Computed values

ordered Ge0.5Si0.5O2 [I-4, No. 82] / PBEsol / volume: 15 Å³/atom
HfSnO4 [P-4m2], at 5 GPa / PBE / volume: 11 Å³/atom
BaPbSn2O6 [I4mm] / PBEsol / volume: 14 Å³/atom
Fe6 Ga6 Hf1 [Immm, No. 71], +1.5% (001) biaxial strain / LDA / volume: 13 Å³/atom
Hf1 N2 Nb1 [Imma, No. 74], at 10 GPa / PET-OMat-S (machine-learned potential) / volume: 11 Å³/atom
Ga1 Pb1 Ti6 [P-6m2, No. 187], ε_[11-20] = +2%, uniaxial / PBE / volume: 18 Å³/atom
rhombohedral BaTiO3, at 10 GPa / PET-OMAD-S (machine-learned potential) (remark: doubtful) / volume: 12 Å³/atom; vs experiment: BaTiO3 (R3m) at ambient pressure: volume = 12.83 Å³/atom (diffraction)
Ti3Nb3Al2C4 [P-3m1] / MACE-MPA-0 (machine-learned potential) / volume: 13 Å³/atom
K1 La1 O6 Ti2 [P4/mmm, No. 123] / LDA / volume: 11 Å³/atom
Au2Cu [P-3m1] / PBE+D3(BJ) / volume: 16 Å³/atom
C1 Ge4 Si3 [P3m1, No. 156] / PBE / volume: 20 Å³/atom
ordered Na0.5Li0.5NbO3 [R3, No. 146], at 3 GPa / PBE / volume: 12 Å³/atom
ordered HgS0.4Se0.4Te0.2 [R3m, No. 160] / PET-OMat-S (machine-learned potential) / volume: 30 Å³/atom
As3 B4 Sb1 [P-43m, No. 215] / PET-MAD-S 1.6 (machine-learned potential) / volume: 15 Å³/atom
Ti6ZnSn [P-6m2] / PBE / volume: 17 Å³/atom
Co1 Ni1 Pd2 [P-6m2, No. 187] / SevenNet-0 (machine-learned potential) / volume: 14 Å³/atom